{"formula": "cubic boron arsenide", "sg": "F4̄3m", "case": "[110]–[001] shear strain: +3.6%", "xc": "M05-2X", "computed minimum direct band gap [eV]": 5.794, "measured": "unstrained BAs (F-43m): smallest direct gap = 4.12 eV (298 K, ellipsometry)"}
{"formula": "AlB₂N₃", "sg": "I4̄m2", "case": "+2.25% biaxial strain parallel to (110)", "xc": "HSE12", "computed minimum direct band gap [eV]": 5.449}
{"formula": "Sc₂S₃ (scandium(III) sulfide)", "sg": "C2/c", "xc": "WC", "computed minimum direct band gap [eV]": 1.086, "measured": "Sc2S3 (Fddd): band gap = 2.53 eV (powder, diffuse reflection spectroscopy)"}
{"formula": "SrO4Br2", "sg": "Ccce", "xc": "r²SCAN+rVV10", "computed minimum direct band gap [eV]": 2.427}
{"formula": "ordered GaMo₀.₅W₀.₅O₄F", "sg": "P4̄m2", "xc": "rev-vdW-DF2", "computed minimum direct band gap [eV]": 3.399}
{"formula": "Ca₃ZnO₄", "sg": "Cmmm", "case": "-2.4% strain along [001], no Poisson relaxation", "xc": "DFT-LDA", "computed minimum direct band gap [eV]": 3.397}
{"formula": "Ag2SnSe2Te", "sg": "Cmc21", "xc": "HISS+SOC", "computed minimum direct band gap [eV]": 0.949}
{"formula": "ordered Na₀.₅Li₁.₅BF₅", "sg": "C2/m", "case": "+1% biaxial strain parallel to (001)", "xc": "WC", "computed minimum direct band gap [eV]": 7.499}
{"formula": "Ba3SrNb2O9", "sg": "P-3m1", "case": "+3% uniaxial strain along [11-20]", "xc": "DD-RSH-CAM", "computed minimum direct band gap [eV]": 5.654}
{"formula": "ordered Mg₀.₂Cd₀.₈Te", "sg": "R3m", "case": "uniaxial [11̄00] strain of +2.25%", "xc": "r²SCAN+rVV10", "computed minimum direct band gap [eV]": 1.317}
{"formula": "SiHF₃ (trifluorosilane)", "sg": "Cmc2₁", "xc": "HSE06+D3", "computed minimum direct band gap [eV]": 10.13}
{"formula": "Sc₂InN₃", "sg": "I4/mmm", "case": "+2.25% biaxial strain parallel to (001)", "xc": "GW (G0W0@HSE06)", "computed minimum direct band gap [eV]": 1.725}
{"formula": "Mg₄P₂O", "sg": "I4/mmm", "xc": "GGA-PBEsol", "computed minimum direct band gap [eV]": 1.796}
{"formula": "ordered Hg₀.₂Zn₀.₈S₀.₂Te₀.₈", "sg": "R3m", "case": "+1% strain along [11̄00], no Poisson relaxation", "xc": "HSE06 hybrid DFT", "computed minimum direct band gap [eV]": 0.684, "energy difference ΔE with respect to the unstrained lattice [meV atom⁻¹]": 0.692, "uniaxial stress (+ tensile, − compressive) [GPa]": 0.767}
{"formula": "ZnPbF₆", "sg": "R3̄", "case": "uniaxial [11̄00] strain of +2%", "xc": "HSE06 hybrid DFT", "computed minimum direct band gap [eV]": 4.140, "energy difference ΔE with respect to the unstrained lattice [meV atom⁻¹]": 0.489, "uniaxial stress (+ tensile, − compressive) [GPa]": 0.524}
{"formula": "Mg₂CdN₂", "sg": "C2/m", "xc": "optB88-vdW", "computed minimum direct band gap [eV]": 0.556}
{"formula": "SrCuN", "sg": "P42/mmc", "xc": "sX-LDA", "computed minimum direct band gap [eV]": 0.762}
{"formula": "TlCdFCl₂", "sg": "P2₁/m", "xc": "rev-vdW-DF2", "computed minimum direct band gap [eV]": 3.465}
{"formula": "ordered Sc₀.₂₅Al₀.₇₅N", "sg": "P3m1", "xc": "GGA-PBEsol", "computed minimum direct band gap [eV]": 2.989}
{"formula": "LaLuS₃", "sg": "Cmcm", "xc": "DD-RSH-CAM", "computed minimum direct band gap [eV]": 2.371}
{"formula": "YAl₃O₆", "sg": "R3", "case": "uniaxial [0001] strain of +1.5%", "xc": "HISS", "computed minimum direct band gap [eV]": 8.244, "energy difference ΔE with respect to the unstrained lattice [meV atom⁻¹]": 1.974, "uniaxial stress (+ tensile, − compressive) [GPa]": 4.527}
{"formula": "LaBi₂O₄Br", "sg": "P4/mmm", "case": "uniaxial [100] strain of +0.8%", "xc": "DFT-LDA", "computed minimum direct band gap [eV]": 1.663}
{"formula": "ordered PbSe₀.₈Te₀.₂", "sg": "R3̄m", "xc": "HISS", "computed minimum direct band gap [eV]": 0.948}
{"formula": "cinnabar-type CdTe", "sg": "P3121", "case": "+1% uniaxial strain along [1-100], other dimensions held", "xc": "DD-RSH-CAM", "computed minimum direct band gap [eV]": 0.980, "measured": "unstrained CdTe (zinc blende, F-43m): band gap = 1.47 eV (298 K)"}